First-principles data

sX-LDA predicts that M'-yttrium tantalate (+1.5% [010]/[100] shear strain) has a calculated E_g of 5.36 eV. As measured, YTaO4 (P2/c) has an optical gap of 5.1 eV (at an unstated temperature, from absorption and luminescence, on a powder).
HISS predicts that HfMo4Sc (F-43m) (under 2.5 GPa) has a calculated E_g of 0.00 eV.
HSE gives FrLuSe2 (R-3m) (+0.8% biaxial strain in the (10-10) plane) a calculated E_g of 2.60 eV.
HSE gives CaMgPd2Al2 (P-3m1) a calculated E_g of 0.00 eV.
HSE gives LaLuO8Ta2 (C2) a calculated E_g of 5.70 eV.
HSE predicts that C2PbSi5 (Amm2) has a calculated E_g of 0.00 eV.
GGA-PBEsol gives C6Si2VW3 (P3m1) (under 5 GPa) a calculated E_g of 0.00 eV.
HSE gives zinc-blende beryllium sulfide (F-43m) (biaxial ε_∥ = -0.5%, (111) plane) a calculated E_g of 4.13 eV. When unstrained BeS (F-43m) is measured, the band gap is 5.5 eV.
r2SCAN-L predicts that RbAu2PTe4 (I222) has a calculated E_g of 0.56 eV.
LDA predicts that Cs2F4KTl (Cm) has a calculated E_g of 3.81 eV.
HSE gives C4Ti2V3 (C2/m) (under 8 GPa) a calculated E_g of 0.00 eV.
DD-RSH-CAM gives CsRbSe (F-43m) a calculated E_g of 3.69 eV.
HSE predicts that AlGaN2 (R3m) has a calculated E_g of 4.02 eV.
rSCAN predicts that SrGeTe2 (R-3m) has a calculated E_g of 1.76 eV.
GW (G₀W₀@HSE06) predicts that bulk Janus 3R-MoSSe (biaxial ε_∥ = -1.5%, (0001) plane) (remark: doubtful: the step to a band edge, which was taken from another method's bands, may not hold here) has a calculated E_g of 1.46 eV. In the lab, MoSSe (Janus 1H monolayer, P3m1) shows an optical gap of 1.75 eV (monolayer, 77 K, photoluminescence).
evGW0@r2SCAN gives silver iodate (R3m) a calculated E_g of 3.39 eV. As measured, AgIO3 (Pca21) has a band gap of 3.4 eV (approximate value).